DFT results

CaHgO2 [C2/m] by HSE06 -> theoretical band gap 4.03 eV
Ag2HgSiTe4 [Pc] by HSE06 -> theoretical band gap 1.14 eV
CdGeS [Imm2] by HSE06 -> theoretical band gap 0.77 eV
Ag3Au3Ge10P12 [R3m] by HSE06 -> theoretical band gap 0.00 eV
Sc4HfTiN6 [C2/m] by r2SCAN -> theoretical band gap 0.00 eV
K2AuBi [Cmcm] by HSE06 -> theoretical band gap 1.45 eV
In4GeS4 [Pa-3] by r2SCANh -> theoretical band gap 2.16 eV
CaSO4 [Pnma] by r2SCAN+rVV10 -> theoretical band gap 6.61 eV
Sc7Ti4N12 [C2/m] by r2SCAN -> theoretical band gap 0.00 eV
TaAu2 [Cmcm] by r2SCAN+rVV10 -> theoretical band gap 0.00 eV
Cu3InS4 [I-42m] by r2SCAN+rVV10 -> theoretical band gap 0.00 eV
cubic antiperovskite Sr3SbN by HSE06 -> theoretical band gap 0.95 eV [experiment: band gap = 1.15 eV (powder, diffuse reflectance)]
KNbO2 [P63/mmc] by HSE06 -> theoretical band gap 1.84 eV
MgNb2O4 [Pbcn] by G0W0 with spin-orbit coupling -> theoretical band gap 2.27 eV
SrAs2O6 [P-31m] by HSE06 -> theoretical band gap 5.60 eV
TlAl3Te5 [R32] by HSE06 -> theoretical band gap 2.01 eV